hematite (iron sesquioxide) was studied in WC, where its magnetization M equals 0.00 μB per atom. In experiments on it, the saturation moment per atom is 0.002 μB (α (hematite), in a saturating field, along perpendicular to [111], weak ferromagnetic moment of canted antiferromagnet). AlGaP2 (P3m1) was studied in r2SCAN+rVV10, where its compression modulus equals 91 GPa. WRuIr2O8 (#47) (-1.5% (001) biaxial strain) was studied in DFT (PBE), where its density of electronic states g(E) within roughly 0.4 eV on either side of the Fermi level equals 0.461 states/eV per atom, its ΔE vs. the undeformed cell equals 10.75 meV atom⁻¹ and its avg. in-plane stress (+ = tension) equals -10.28 GPa. Within DFT (PBE), zinc-blende GaN (F-43m) (+3% biaxial strain in the (001) plane) is found to have a mean atomic volume of 12.1 A^3/atom. Experiment gives unstrained GaN (P63mc) a volume of 11.52 Å³/atom (diffraction). Within SevenNet-l3i5 (machine-learned potential), lead zirconate titanate 50/50 (#99) is found to have a mean atomic volume of 14.4 A^3/atom. EuCdSTe (#160) was studied in PET-OMat-S (machine-learned potential) (remark: without LO-TO splitting), where its highest optical phonon frequency at Γ equals 179 1/cm. ordered Ga0.125Al0.875P (#6) (ε_[010] = -1%, uniaxial) was studied in LAK, where its electron effective mass equals 0.35 mₑ. Within DFT (PBEsol), ZrO2 (P42/nmc) (+3.6% uniaxial strain along [110]) is found to have a mean atomic volume of 11.4 A^3/atom. In the lab, unstrained ZrO2 (P42/nmc) shows a volume of 11.16 Å³/atom (diffraction). ordered MgS0.5Se0.5 (#115) (+1.2% (001) biaxial strain) was studied in r2SCAN meta-GGA, where its ΔE vs. the undeformed cell equals 1.044 meV atom⁻¹ and its avg. in-plane stress (+ = tension) equals 0.576 GPa. Within SCAN, Cu2InAlO4 (#164) (remark: doubtful: it includes the strain energy of another functional's geometry) is found to have a formation energy of -1.75 eV atom⁻¹. La2MnCoSi2 (#115) was studied in DFT (PBEsol), where its cell parameter a equals 4.059 Å, its lattice parameter c equals 7.025 Å, its volumetric mass density equals 6.424 g/cm3, its mean nearest-neighbour (NN) spacing equals 2.545 Å, its d_min(Si–first shell) equals 2.319 Å and its maximum first-shell Si–neighbour separation r_max equals 2.319 Å. Within DFT (PBE), LaNbO4 (I41/a) (+0.75% biaxial strain in the (001) plane) is found to have a perpendicular strain ε_⊥ along the (001) normal of -0.663 %. Within DFT (PBE), Al8As5Sb3 (Cm) is found to have a formation energy of -0.34 eV atom⁻¹. Within DFT (PBEsol), BaSrZr2O6 (#38) (sheared by +3.38% between the [100] and [010] axes) is found to have a mean nearest-neighbour (NN) spacing of 2.213 Å, a d_min(Ba–first shell) of 2.899 Å and a maximum first-shell Ba–neighbour separation r_max of 3.042 Å. TiNiAl2 (#26) (+1% (100) biaxial strain) was studied in DFT (PBEsol), where its maximum first-shell Al–neighbour separation r_max equals 2.964 Å and its perpendicular strain ε_⊥ along the (100) normal equals -0.738 %. Within GW (G0W0@LDA), InScNP (#156) is found to have a theoretical minimum vertical band gap of 1.752 eV. Within DFT (PBE), HfTiNbRuN4 (P2/m) is found to have a theoretical electronic band gap of 0.00 eV. Within PBE0@PBE, a 2D sheet of In6Se5S (biaxial strain ε_∥ = +1%) is found to have a theoretical electronic band gap of 2.72 eV. β-copper monochloride was studied in HSE06 hybrid DFT, where its theoretical electronic band gap equals 2.41 eV. When CuCl (γ) is measured, the band gap is 3.4 eV (direct). A 2D sheet of lead monoselenide was studied in WC (remark: doubtful), where its conduction band minimum below the vacuum level equals 4.54 eV. Within DFT (PBEsol), Pt3PdGeSi3 (Pm) is found to have a formation energy of -0.66 eV atom⁻¹. Within DFT-LDA, Pt3PdGe2Si2 (#6) (P = 8 GPa) is found to have a mean atomic volume of 14.6 A^3/atom. Within WC, AlBN2 (P3m1) (-1% biaxial strain in the (0001) plane) is found to have a mean atomic volume of 8.1 A^3/atom. PtTe2 (P-3m1) was studied in DFT-LDA, where its density of electronic states g(E) within roughly 0.2 eV on either side of the Fermi level equals 0.418 states/eV per atom and its Fermi-surface average of v_F equals 6.007 10⁵ m/s.